DFT results

Task: estimate the DFT-PBEsol result for TiW7 [P4/mmm].
Answer: volume 16 Å3/atom

Q: What does rVV10 give for C12H10Cl2CdN2O4 [P-1]?
A: The CBM effective mass is 5.72 m_e.

When ZnTiO3 (R-3) is measured, the band gap is 3.1 eV.
Task: estimate the PBEsol+U result for ZnTiO3 [R32].
Answer: calculated band gap Eg 2.7 eV

As measured, MgSb2O6 (P42/mnm) has an optical gap of 4.05 eV (the middle of three measurements from 3.86 to 4.3 eV, at an unstated temperature).
Q: What does DFT-r2SCAN give for MgSb2O6 [P-421m] (remark: doubtful: two programs disagree under PBEsol)?
A: The calculated band gap Eg is 0.7 eV.